Computed values

hexagonal Nb₂CoAl₃(10-10) (P6₃/mmc, no. 194), 4.4 Å film by PBEsol+SOC => net magnetic moment 0.11 μB/atom
monoclinic InAuAs₂ (C2/m, no. 12) by HSE (remark: doubtful: it includes the strain energy of another functional's geometry) => formation energy -0.14 eV/atom
LaAg2Zn, (11-20) film, about 11 Å thick (on the ordered crystal's own axes), with Cu for the outermost Ag by r²SCAN => theoretical band gap 0.00 eV
monoclinic LaRhSi₂ (C2/c, no. 15) by GGA-PBEsol => density of states within about 0.4 eV of the Fermi level 0.550 states/eV per atom
TaMoCuAl8 (Cm), neutral Mo-on-Al antisite (next to 7 Al, 3 Cu and 2 Mo), 33-atom cell, from the pure elements by r2SCAN+SOC => formation energy 0.93 eV
tetragonal ordered Zr₂Ga₀.₅Al₀.₅ (P4/mcc, no. 124), v_Ga⁰, 24-atom cell by GGA-PBEsol => density of states within about 0.4 eV of the Fermi level 1.109 states/eV per atom
SrV4O10 (P-1), Ni substituting for V (site 3 of 4), 1 in 8 by HSE => theoretical gap between filled and empty levels 1.912 eV, net spin moment of the cell 5 μB, largest spin moment on one atom 1.737 μB
tetragonal CaMnIn₅ (P4/mmm, no. 123), v_Ca⁰, 28-atom cell by r²SCAN => mean outward shift of the defect site's first shell of neighbours -0.095 Å, largest shift of a host atom 0.143 Å
rhombohedral BaNiCu₂ (R3m, no. 160) by GGA-PBEsol => lowest optical phonon at the zone centre (negative if imaginary) 44.83 cm⁻¹
rhombohedral ordered Hf₂Al₀.₇₅Ga₀.₂₅N (R-3m, no. 166) by PET-OMat-S (machine-learned potential) => elastic constant C44 74.64 GPa, highest zone-centre vibration of the computed cell 533.2 cm⁻¹, energy of mixing from Hf2GaN and Hf2AlN in the R-3m structure 4.484 meV/atom, Poisson's ratio (Hill average) 0.275, longitudinal speed of sound in a polycrystal 4.793 km/s, transverse speed of sound in a polycrystal 2.670 km/s
cubic BaSiF₆(0 0 1) (Fm-3m, no. 225), 12.8 Å film by GGA-PBEsol => surface energy 0.26 J/m2
K2CdSn (Cmcm) by r²SCAN => lattice constant a 10.93 Å, lattice constant b 8.596 Å, lattice constant c 6.442 Å
tetragonal RhCoP(1 0 1) (P4/nmm, no. 129), 9.0 Å film by HSE => net magnetic moment 0.44 μB/atom
monoclinic Sc₄NS (C2/m, no. 12), Cl_N, 1 in 6 by r²SCAN => substitution energy 1.64 eV
Cs2SnZn2Te4 (C2/m) by r²SCAN => hole mass (harmonic mean over directions) 0.776 m_e
tetragonal ZrNi₁₂ (I4/mmm, no. 139), Zr_Ni⁰ (10-fold site), 26-atom cell, Zr-rich by HSE (remark: doubtful: it includes the strain energy of another functional's geometry) => formation energy 0.82 eV
triclinic La₃AuS₆(1 1 0) (P-1, no. 2), 3.6 Å film by HSE => theoretical smallest direct gap 1.859 eV
orthorhombic La₅Sn₃O (Fmmm, no. 69), F_O, 1 in 4 by r²SCAN => density of states within about 0.4 eV of the Fermi level 0.785 states/eV per atom
Ba3Ga2Ge2 (Immm), Zn substituting for Ga, 1 in 10 by HSE => density of states within about 0.4 eV of the Fermi level 0.300 states/eV per atom
KNaZnSe₂, slab model of the (001) surface, about 8 Å thick (on the ordered crystal's own axes) by HSE => electron affinity 2.35 eV
monoclinic ordered Cd₀.₂Zn₀.₈S (Cm, no. 8), Cd_Zn⁰ (site 1 of 4), 30-atom cell by HSE => theoretical widest gap near the Fermi level 2.881 eV, theoretical gap between filled and empty levels 2.881 eV; vs measured: Cd0.2Zn0.8S (alloy, F-43m): band gap 3.25 eV (film, 190 nm, optical absorption)
orthorhombic Ti₃Ga₅ (Pmmm, no. 47), v_Ga⁰ (site 1 of 4), 32-atom cell, Ga-rich by r²SCAN => formation energy 1.04 eV
orthorhombic MnGaAlO₄ (Cmcm, no. 63), Al_Ga⁰, 28-atom cell by GGA-PBEsol (remark: not the ground state) => net spin moment of the cell 20 μB, largest spin moment on one atom 4.325 μB
tetragonal Ni₄ZnAl₃(1 1 0) (P4/mmm, no. 123), 10.1 Å film by AM05 => density of states within about 0.2 eV of the Fermi level 0.565 states/eV per atom